First-principles data

crystal, space group, case, lab value, theory, result
CsB2F7, No. 113, -, -, PBE, D_calc 2.62 g/cc; formation energy ΔE_cp relative to the most competing phases 4 meV per atom; cohesive energy per atom 5.08 eV atom⁻¹
Cs2TeI6, No. 225, -, density 4.7 g/cm³ (cubic), PBE, D_calc 4.35 g/cc; formation energy ΔE_cp relative to the most competing phases -64 meV per atom; cohesive energy per atom 2.14 eV atom⁻¹
SnIn2Sc, No. 123, spin-unpolarized, -, r2SCAN, compression modulus 65 GPa
GaCsSi3As4, No. 8, -, -, r2SCAN, calculated energy gap 0.92 eV
Be2LiNa3F8, No. 164, -, -, r2SCAN, net magnetization 0.00 μ_B/atom
Fe5Na3O9, No. 4, -, -, r²SCAN+U, net magnetization 0.00 μ_B/atom
BaBe2P2O8, No. 147, -, -, r2SCAN, V/N 12.7 Å³ per atom
W2HfO6, No. 136, -, -, r2SCAN, enthalpy of formation -2.50 eV atom⁻¹
Mg3Tb3La2, No. 224, -, -, PBE, V/N 30.3 Å³ per atom
MnEuSi, No. 194, -, -, r2SCAN, shear modulus 40.3 GPa; Young's modulus E 96 GPa
HfGeTe4, No. 36, -, "density 7.35 g/cm³ (orthorhombic, 113 K, X-ray density)", r²SCAN+rVV10, D_calc 7.10 g/cc; formation energy ΔE_cp relative to the most competing phases -20 meV per atom; cohesive energy per atom 3.99 eV atom⁻¹
ZnCuCsSe2, No. 66, -, -, r²SCAN+rVV10, V/N 24.5 Å³ per atom
Sm3(BO3)S3, P-1, -, -, r2SCAN, V/N 17.4 Å³ per atom
rock salt SnAs, -, -, -, PBE, V/N 24.4 Å³ per atom
Be2CoV, No. 139, spin-unpolarized, -, r2SCAN, calculated energy gap 0.00 eV
Co2SiO4, No. 122, -, Co2SiO4 (Fd-3m): highest zone-centre phonon 838 cm⁻¹ (Raman), "PBEsol, harmonic", "lowest Γ-point optical phonon frequency (PBEsol, negative if imaginary) 80 1/cm; highest Γ-point phonon frequency without LO-TO splitting (PBEsol) 867 1/cm; lowest phonon frequency at cell-doubling q-points (PBEsol, negative if imaginary) 60 1/cm; PBEsol minimum phonon frequency ω_min (negative if imaginary, otherwise set to 0) 0 1/cm; highest phonon frequency calculated with PBEsol 909 1/cm; average phonon wavenumber in GGA-PBEsol 402 1/cm"
TaAgRb2S4, No. 70, -, -, HSE06, net magnetization 0.00 μ_B/atom
CrRb2I4Br, No. 107, transition: Curie, -, r²SCAN+U fit to orders, θ_CW (fit to energies of magnetic configurations) 6 K; width of the magnon spectrum from mapping the energies of magnetic orders onto a spin model 4 meV
FeLiAs2O7, No. 5, -, -, r²SCAN+U, V/N 11.7 Å³ per atom
FeCoCa2O6, No. 14, -, -, r²SCAN+U, D_calc 4.55 g/cc; formation energy ΔE_cp relative to the most competing phases 53 meV per atom; Fermi-level density of states 0.01 per eV per atom
Sr3BaO4, No. 221, -, -, r2SCAN, enthalpy of formation -2.88 eV atom⁻¹
ZnCo2V, No. 225, -, -, r2SCAN, V/N 11.7 Å³ per atom
CdCs2F4, No. 139, -, -, r²SCAN+rVV10, net magnetization 0.00 μ_B/atom
KSiBO4, No. 82, -, -, r2SCAN, ε_∞ (r2SCAN) 2.46
AgLiF4, No. 140, -, -, r²SCAN+rVV10, net magnetization 0.00 μ_B/atom
ZrPSe, P4/nmm, -, -, r2SCAN, V/N 20.4 Å³ per atom
VO2(M1), -, -, -, r²SCAN+U, spin polarisation of the current along its most favourable direction 0.0 %; maximum altermagnetic spin splitting 0.00 eV; average altermagnetic spin splitting 0.000 eV; stabilization energy of the best altermagnetic state over the best non-altermagnetic state -24.7 meV per magnetic atom
PaN, P63/mmc, -, -, r2SCAN, enthalpy of formation -1.63 eV atom⁻¹
BaSb, No. 189, -, -, r²SCAN+rVV10, V/N 42.9 Å³ per atom
Mg2TiH6, I4/mmm, -, -, r2SCAN, V/N 9.2 Å³ per atom
Mn2Zn7O9, No. 157, "double counting: following, kelvin: 600", -, PBEsol+DMFT at 600 K, "percentage of magnetic-ion-derived states at the poorer edge of the DMFT gap E_g, reported as 0 if E_g is zero or set by a wide band 0.0 %"
eta-Ni3W3C, -, compare: mixture, -, LDA, DFT-LDA atomic volume 11.54 Å³ per atom; LDA-calculated formation enthalpy ΔH_f at 0 K -0.104 eV atom⁻¹